Computed values

AcLi₂BSe₄ in I-42m, No. 121 | PET-OMat-S+D3(BJ) (machine-learned potential) | volume 20.7 Å³/atom
AlGa3O4 in C2 | r²SCAN+D3(BJ)-ATM | formation energy -1.95 eV/atom
NiPtGe in P4/nmm, No. 129 | DFT (r2SCAN) | formation energy -0.37 eV/atom
Al₃Ga₂P₃As₂ in Imm2, No. 44, at a pressure of 1 GPa | DFT (r2SCAN) | longest distance from Al to its first shell of neighbours 2.436 Å | change in volume -1.167 %
AuNbBaAs₂ in I-4m2, No. 119, lattice fixed to that of BaNbNiAs₂ | hybrid DFT (HSE06) | density of states within about 0.2 eV of the Fermi level 0.690 states/eV per atom
chalcopyrite MgSiAs₂ in I-42d, No. 122 | hybrid DFT (HSE06) | calculated band gap 1.84 eV [expt.: band gap 1.83 eV]
Rh₃Cu in I4/mmm, No. 139, lattice fixed to that of IrRh₃ | DFT (r2SCAN) | mean distance to the nearest neighbour 2.693 Å | mean distance from the Cu site to its 12 nearest neighbours 2.694 Å
Pd₆MgSc in P4/mmm, No. 123 | PET-MAD-S 1.6 (machine-learned potential) | volume 15.5 Å³/atom
Al₅Ga₂P₄Sb₃ in R3m, No. 160 | r²SCANh | calculated smallest direct gap 0.618 eV
AgSr₂ in I4/mmm, No. 139, lattice fixed to that of Ba₂Ag | DFT (PBEsol) (remark: doubtful) | density of states within about 0.2 eV of the Fermi level 1.010 states/eV per atom
In₂CuAgTe₄ in I-42m, No. 121, +2% (001) biaxial strain | DFT (r2SCAN) | lowest optical phonon at the zone centre (negative if imaginary) 38.16 cm⁻¹
WVNbZr in F-43m, No. 216 | DFT (r2SCAN) | density of states within about 0.2 eV of the Fermi level 1.435 states/eV per atom | mean Fermi velocity 4.245 10⁵ m/s | Drude plasma energy (mean over directions) 6.734 eV | resistivity times mean free path, ρλ (mean over directions) 5.262 10⁻¹⁶ Ω m²